Computed values

Calculations on CrAsSiO (Pmmn) (AFM ↑↓↑↓) with PBEsol+SOC yield a net magnetic moment μ of 0.00 μB per atom.
With r2SCAN, we obtain for Al12RhCu (R-3) a theoretical bandgap energy of 0.00 eV.
With MACE-MPA-0 (machine-learned potential), we obtain for Pt2TeSe (P4/mmm) a formation energy from the elements of -0.12 eV/atom.
Calculations on Pt2RuTi3Si3 (P3m1) with r2SCAN yield a density of 7.837 g/cc, a nearest-neighbor distance averaged over all atoms of 2.507 Å, an a-axis lattice constant of 4.045 Å, a cell length c of 10.76 Å and an average nearest-neighbor distance at the 8-coordinate Ru site of 2.572 Å.
Calculations on Pd3Pt3Al8 (P2/m) with r²SCAN+rVV10 (remark: doubtful: it includes the strain energy of another functional's geometry) yield a formation energy from the elements of -0.75 eV/atom.
With r²SCAN+rVV10, we obtain for FeCo3Ge (Cmcm) (at 6 GPa) a DOS within ~0.2 eV of E_F of 0.528 states/eV per atom, a spin polarization near the Fermi level of -37.08 % and a largest on-site spin moment of 3.002 Bohr magnetons.
Measurements on Mn2Lu2O7 (Fd-3m) at ambient pressure find a saturation moment per atom of 0.4727 μB (powder, 5 K, magnetization versus field). Calculations on Mn2Lu2O7 (Fd-3m) (pressurized to 4 GPa) with TASK yield a net magnetic moment μ of 0.55 μB per atom.
With PBEsol, we obtain for CoFeBi2O8 (Cmmm) (at 3 GPa) (remark: doubtful) a volume per atom of 11.3 Å^3/atom.
Calculations on Ga2NiS4 (C2/m) (-4.5% (001) biaxial strain) with HSE06+D3(BJ) yield a largest on-site spin moment of 1.426 Bohr magnetons.
With SevenNet-l3i5 (machine-learned potential), we obtain for ZnPdLa (Pnma) (uniaxially strained by -2% along [001]) a volume per atom of 22.0 Å^3/atom.
Calculations on Mo3W4 (I4/mmm) (uniaxially strained by +2% along [110]) with r2SCAN yield a theoretical bandgap energy of 0.00 eV.
Calculations on Ga2PtLa (Cmmm) (-4.5% biaxial strain in (010), no Poisson relaxation) with rMS-RPBEl yield a DOS within ~0.2 eV of E_F of 0.521 states/eV per atom, an E_strain of 64.65 meV per atom and a mean in-plane stress (negative in compression) of -11.58 GPa.